Simulation summary

tetragonal ordered Sn0.6Ge0.4 [P4/mbm], uniaxial strain ε = +1% along [110] by r²SCAN → density of states within about 0.2 eV of the Fermi level 0.430 states/eV per atom, energy relative to the unstrained cell -0.109 meV/atom, uniaxial stress, positive in tension 0.198 GPa
cubic InIrP [F-43m], lattice parameters set to IrInAs values by r²SCAN → density of states within about 0.2 eV of the Fermi level 0.540 states/eV per atom, mean Fermi velocity 5.598 10⁵ m/s
trigonal CSi5 [P3m1] by rSCAN → density of states within about 0.2 eV of the Fermi level 0.063 states/eV per atom
LiPt6Pd [P4/mmm], -3% uniaxial strain along [001], other dimensions held by GGA-PBEsol → density of states within about 0.2 eV of the Fermi level 0.950 states/eV per atom, energy relative to the unstrained cell 14.13 meV/atom, uniaxial stress, positive in tension -10.78 GPa
hexagonal Re3LaSi2 [P6/mmm], ε_biax = +3% in the (0001) plane by GGA-PBEsol (remark: doubtful: the k-mesh, or the interpolation on it, may be too coarse) → density of states within about 0.2 eV of the Fermi level 0.907 states/eV per atom
TlGaBi2 [P4/mmm], at 1.5 GPa by revPBE (remark: doubtful) → density of states within about 0.2 eV of the Fermi level 0.473 states/eV per atom
cubic Ru3LuC [Pm-3m] by r2SCAN+SOC → density of states within about 0.2 eV of the Fermi level 0.589 states/eV per atom
rock salt vanadium(IV) carbide, ε_biax = +1.6% in the (001) plane by GGA-PBE → density of states within about 0.2 eV of the Fermi level 0.597 states/eV per atom, mean Fermi velocity 4.459 10⁵ m/s, energy relative to the unstrained cell 9.980 meV/atom, mean in-plane stress, positive in tension 10.39 GPa
tetragonal HfCo2Si2 [I4/mmm], ε_biax = +1.2% in the (001) plane by GGA-PBEsol → density of states within about 0.2 eV of the Fermi level 0.567 states/eV per atom, energy relative to the unstrained cell 4.182 meV/atom, mean in-plane stress, positive in tension 3.867 GPa
tetragonal BiMn2SrO6 [I4mm], uniaxial strain ε = -3.6% along [100] by PBEsol+U → density of states within about 0.2 eV of the Fermi level 0.107 states/eV per atom, spin polarisation near the Fermi level 100 %, largest spin moment on one atom 3.552 μB
tetragonal Ni3Ru3ZrSc [P-4m2], uniaxial strain ε = +1.6% along [110] by GGA-PBEsol → density of states within about 0.2 eV of the Fermi level 1.001 states/eV per atom, energy relative to the unstrained cell 2.142 meV/atom, uniaxial stress, positive in tension 3.257 GPa
MoVS4 [P-6m2], -3.6% biaxial strain in the (0001) plane by PBE+D3(BJ) → density of states within about 0.2 eV of the Fermi level 0.381 states/eV per atom, spin polarisation near the Fermi level -12.91 %, largest spin moment on one atom 0.401 μB, energy relative to the unstrained cell 36.42 meV/atom, mean in-plane stress, positive in tension -10.13 GPa
rhombohedral NiCuSeTe [R3m], at 4 GPa by r²SCAN → density of states within about 0.2 eV of the Fermi level 0.534 states/eV per atom, mean Fermi velocity 5.699 10⁵ m/s
D022-Ga3Ti by r²SCAN → density of states within about 0.2 eV of the Fermi level 0.330 states/eV per atom, mean Fermi velocity 6.049 10⁵ m/s
rhombohedral NiCo [R-3m] by r²SCAN → density of states within about 0.2 eV of the Fermi level 1.009 states/eV per atom, mean Fermi velocity 3.776 10⁵ m/s, spin polarisation near the Fermi level -73.69 %, largest spin moment on one atom 1.862 μB [measured: NiCo (alloy, Fm-3m): ordered moment 1.8 μB (for Co, neutron diffuse scattering)]
orthorhombic Ru3VZr2Si3 [Amm2], ε_biax = +2.4% in the (001) plane by GGA-PBE → density of states within about 0.2 eV of the Fermi level 0.681 states/eV per atom, spin polarisation near the Fermi level 25.10 %, largest spin moment on one atom 0.998 μB, energy relative to the unstrained cell 17.70 meV/atom, mean in-plane stress, positive in tension 7.370 GPa
hexagonal CuCo5 [P-62m] by vdW-DF2 → density of states within about 0.2 eV of the Fermi level 0.711 states/eV per atom, spin polarisation near the Fermi level -60.68 %, largest spin moment on one atom 1.595 μB
tetragonal MnInSrO4 [I4mm] by rSCAN (remark: not the ground state) → density of states within about 0.2 eV of the Fermi level 0.197 states/eV per atom, spin polarisation near the Fermi level 73.30 %, largest spin moment on one atom 3.569 μB
orthorhombic MoWSiN [Pmm2], uniaxial strain ε = +3% along [010] by DFT-LDA → density of states within about 0.2 eV of the Fermi level 0.404 states/eV per atom, mean Fermi velocity 3.870 10⁵ m/s
Cr3Nb3Si2 [R32] by r²SCAN → density of states within about 0.2 eV of the Fermi level 0.478 states/eV per atom
1T-titanium(IV) telluride [P-3m1], at 4 GPa by PBE+D3(BJ) → density of states within about 0.2 eV of the Fermi level 0.468 states/eV per atom, mean Fermi velocity 4.927 10⁵ m/s, Drude plasma energy (mean over directions) 3.856 eV, Drude plasma energy (in the basal plane) 4.384 eV, Drude plasma energy (along c) 2.483 eV, resistivity times mean free path, ρλ (mean over directions) 17.93 10⁻¹⁶ Ω m²
monoclinic NiPdSi2 [P21] by DFT-LDA → density of states within about 0.2 eV of the Fermi level 0.309 states/eV per atom
trigonal TaWTiC3 [P3m1], ε_biax = -1.5% in the (0001) plane by r²SCAN → density of states within about 0.2 eV of the Fermi level 0.330 states/eV per atom
tetragonal gallium(III) antimonide (GaSb) [I-4m2], at 1 GPa by optB88-vdW → density of states within about 0.2 eV of the Fermi level 0.416 states/eV per atom, mean Fermi velocity 11.35 10⁵ m/s
rhombohedral GeCSi6 [R3] by LAK → density of states within about 0.2 eV of the Fermi level 0.078 states/eV per atom
tetragonal TaTiO4 [P-4m2], lattice parameters set to YTaO4 values by GGA-PBE → density of states within about 0.2 eV of the Fermi level 0.617 states/eV per atom, spin polarisation near the Fermi level 87.75 %, largest spin moment on one atom 0.687 μB
niobium gallium carbide MAX phase [P63/mmc], lattice parameters set to Nb2AlC values by DFT-LDA → density of states within about 0.2 eV of the Fermi level 0.440 states/eV per atom
rhombohedral V3Hf2N5 [R-3m], ε_biax = +0.8% in the (0001) plane by GGA-PBEsol → density of states within about 0.2 eV of the Fermi level 0.697 states/eV per atom, mean in-plane stress, positive in tension 3.741 GPa
cubic molybdenum (Mo) [Im-3m] by revPBE → density of states within about 0.2 eV of the Fermi level 0.628 states/eV per atom, mean Fermi velocity 7.770 10⁵ m/s, shear modulus (Hill average) 116.5 GPa, Young's modulus (Hill average) 303.0 GPa, elastic constant C11 451.2 GPa, elastic constant C12 153.8 GPa [measured: shear modulus 125 GPa (bcc, polycrystal), Young's modulus 329 GPa (wire), C11 460 GPa (bcc), C12 163 GPa (body-centered cubic, quoted earlier experiment)]
fcc calcium metal by RPBE → density of states within about 0.2 eV of the Fermi level 1.319 states/eV per atom
B1 mercury(II) telluride by GGA-PBEsol → density of states within about 0.2 eV of the Fermi level 0.550 states/eV per atom, mean Fermi velocity 8.967 10⁵ m/s, shear modulus (Hill average) 21.40 GPa, Young's modulus (Hill average) 57.48 GPa, elastic constant C11 104.7 GPa, elastic constant C12 39.00 GPa [measured: HgTe (F-43m): shear modulus 14.6 GPa (290 K, Hill average from single-crystal stiffnesses), Young's modulus 39.4 GPa (290 K, Hill average from single-crystal stiffnesses)]
orthorhombic cobalt monosilicide (CoSi) [Pnma] by DFT-LDA → density of states within about 0.2 eV of the Fermi level 0.582 states/eV per atom